- In3GaSeS3 in Pm, -1% biaxial strain in the (001) plane: WC computed lowest direct bandgap 1.681 eV
- HP3-S2Si, biaxial ε∥ = -1.6%, (100) plane: HSE06 hybrid DFT computed lowest direct bandgap 4.208 eV
- Al3BN2P2 in P-4m2: HSE06 hybrid DFT computed lowest direct bandgap 1.235 eV
- LiLaO2 in R-3m: MS2 computed lowest direct bandgap 3.656 eV
- Ca3Cl3P in Cmmm: RS-DDH computed lowest direct bandgap 3.461 eV
- Ag5Ba2S6Y in C2/m, ε_biax = +1% in the (010) plane, all other strains zero: HSE06 hybrid DFT computed lowest direct bandgap 2.342 eV
- BiFe2O8Sb in Immm: TASK computed lowest direct bandgap 1.498 eV
- alpha-GeTe, biaxial ε∥ = +0.5%, (0001) plane: HSE06 hybrid DFT computed lowest direct bandgap 1.075 eV
- Cs2SrSnCl6 in Fm-3m: HSE06 hybrid DFT computed lowest direct bandgap 4.468 eV
- Hf2SSe5Sn in P3m1, +2.4% axial strain along [11-20] at fixed cross-section: HSE06+D3(BJ) computed lowest direct bandgap 1.727 eV, strain energy per atom 5.411 meV/atom, uniaxial normal stress (compression negative) 2.953 GPa
- Al2GaN3 in I-4m2, external pressure of 1.5 GPa: HSE06 hybrid DFT computed lowest direct bandgap 4.639 eV; vs measured: Al2GaN3 (alloy, P63mc): band gap 4.87 eV (film, optical transmittance and reflectance)
- ordered Mg0.75Zn0.25O in Cmmm, biaxial ε∥ = +1.2%, (001) plane: HSE06 hybrid DFT computed lowest direct bandgap 5.197 eV